Computed values

According to SevenNet-0 (machine-learned potential), CaLi5 in P6/mmm has a G_VRH of 9.40 GPa, an E_Hill of 24.15 GPa, a C11 of 31.95 GPa, a C12 of 12.38 GPa, a C13 of 13.61 GPa and a C33 of 26.12 GPa.
At the PBE level, PtCoGeSi in Pmc2_1 (-4.5% strain applied along the [100] axis) shows a lattice parameter a of 3.319 Å, a lattice parameter b of 6.216 Å, a unit cell dimension c of 5.487 Å, a crystallographic density D_x of 10.41 g cm⁻³, a ⟨d_NN⟩ of 2.330 Å and a shortest Ge–neighbor distance in the first coordination shell of 2.364 Å.
At the PBE level, ordered Ta0.5Nb0.5Co2 in F-43m (+2% strain applied along the [001] axis) shows a net spin moment of 0.17 Bohr magnetons per atom.
According to MEAM (force field), Fe2Co3Ni3 in P-4m2 (+1.5% (001) biaxial strain) has a V/N of 11.4 Å3/atom.
Measurements on unstrained MnSi (cubic B20, P213) find an ordered moment of 0.4 μB (for Mn, 0 K). According to LDA, B20 manganese silicide (-1.5% (001) biaxial strain) has an electronic density of states near the Fermi level (within about 0.2 eV) of 0.946 states/eV per atom, a spin polarization around the Fermi energy of -8.27 % and a maximum atom-resolved spin moment of 0.628 μ_B.
Experiment gives ZnSe (zincblende, F-43m) at ambient pressure a band gap of 2.7 eV (298 K). At the GW (G0W0@PBE) level, zinc-blende ZnSe (P = 3 GPa) shows a computed E_g^dir of 2.334 eV.
According to MACE-MPA-0 (machine-learned potential), Ba2BiTaO6 in Pmm2 has a V/N of 18.5 Å3/atom.
According to PET-OMAD-S (machine-learned potential), ZrTiN2 in P3m1 (+1% biaxial strain in the (0001) plane) has a V/N of 10.6 Å3/atom.
At the PBEsol level, Pt2AgZn in Pmmm (+1% (100) biaxial strain) shows a lattice parameter a of 2.798 Å, a lattice parameter b of 3.705 Å, a unit cell dimension c of 5.815 Å, a crystallographic density D_x of 15.52 g cm⁻³, a ⟨d_NN⟩ of 2.717 Å and a shortest Pt–neighbor distance in the first coordination shell of 2.693 Å.
In experiments on unstrained WS2 (R3m), the volume is 17.74 Å³/atom (diffraction). According to PBE+D3(BJ), rhombohedral tungsten(IV) sulfide (-1% strain applied along the [0001] axis) has a V/N of 17.2 Å3/atom.
According to PET-OMAD-S (machine-learned potential), Hf3Al3C5 in P6_3/mmc has an enthalpy of formation of -0.62 eV per atom.
According to PET-OMat-S (machine-learned potential), HfTa2N3 in P2/m has a bulk modulus K of 283 GPa.
According to r2SCAN, ordered Si0.5Ge0.25Sn0.25 in P3m1 (P = 4 GPa) (remark: without LO-TO splitting) has a highest phonon wavenumber at q = 0 (without LO–TO splitting) of 484 cm-1.
At the PBE level, SrPbTiSnO6 in F-43m shows a V/N of 13.2 Å3/atom.
At the PBE level, ordered MnSe0.25Te0.75 in P4mm (+0.5% (001) biaxial strain) shows a computed E_g^dir of 0.774 eV.
According to PBEsol, Ti2NbN3 in I4/mmm has an electronic density of states near the Fermi level (within about 0.2 eV) of 0.418 states/eV per atom.
At the PBEsol level, ordered Sn0.5Si0.5O2 in P2 (+0.8% (100) biaxial strain) shows a V/N of 14.1 Å3/atom.
At the PBE level, HfTiSi2O8 in I-4m2 (-2.4% (001) biaxial strain) shows a strain perpendicular to the (001) plane of 1.932 %.
According to rev-vdW-DF2, Sn3SO6 in P21/m has a V/N of 15.5 Å3/atom.
Experiment gives unstrained AlAs (F-43m) a volume of 22.67 Å³/atom (diffraction). According to MACE-MPA-0 (machine-learned potential), zinc-blende AlAs in F-43m (+1.5% uniaxial strain along [111]) has a V/N of 23.5 Å3/atom.
According to revPBE+D3(BJ), ordered Ga0.5Al0.5N in P3m1 has a m_h* (harmonic average over directions) of 0.687 m₀.
At the PBEsol level, NiFe in R-3m (remark: doubtful: it includes the strain energy of another functional's geometry) shows an enthalpy of formation of 0.03 eV per atom.
At the PET-OMat-S (machine-learned potential) level, ordered Hf0.6Zr0.4O2 in R-3m (+1.5% (10-10) biaxial strain) shows a strain energy E_s of 5.071 meV per atom and an avg. in-plane stress (+ = tension) of 4.841 GPa.
According to PBEsol, Ti2CoPtSi2 in P2_1/m (+3.6% strain along [100], no Poisson relaxation) has an electronic density of states near the Fermi level (within about 0.4 eV) of 0.669 states/eV per atom, a strain energy E_s of 15.48 meV per atom and a σ_uniaxial (tensile > 0) of 10.08 GPa.
At the PBEsol level, TaOS in Cmmm shows an electronic density of states near the Fermi level (within about 0.2 eV) of 0.484 states/eV per atom.
At the PBEsol level, Ta3W2C5 in R-3m shows an enthalpy of formation of -0.32 eV per atom.
At the PBE level, InGa2Al3P6 in P31m shows a speed of sound (shear waves, polycrystal) of 3.644 km/s and a θ_D from elastic constants of 432.4 K.
Experiment gives unstrained BaTiO3 (P4mm) an electronic permittivity of 5.76 (square of refractive index). Experiment gives unstrained BaTiO3 (orthorhombic, Amm2) a refractive index of 2.395 (at 589 nm, least principal value). At the PBE level, barium metatitanate in Amm2 (+3% strain along [010], no Poisson relaxation) shows a ⟨ε_∞⟩ of 5.370 and a long-wavelength refractive index n_∞ averaged over polarisation directions of 2.317.
According to GFN1-xTB (tight binding), Ti5SnC6 in C2/m has a bulk modulus K of 276 GPa.
According to GFN1-xTB (tight binding), Bi3InSe3Te3 in R3m has a V/N of 27.8 Å3/atom.
At the r2SCAN level, Al4NPAs2 in Cm (under biaxial strain of +3% in the (001) plane, other dimensions fixed) shows a computed E_g^dir of 0.192 eV.
According to SCAN, AuAg in Pm-3m has an electronic density of states near the Fermi level (within about 0.2 eV) of 0.277 states/eV per atom and a mean Fermi velocity ⟨v_F⟩ of 13.09 10⁵ m/s.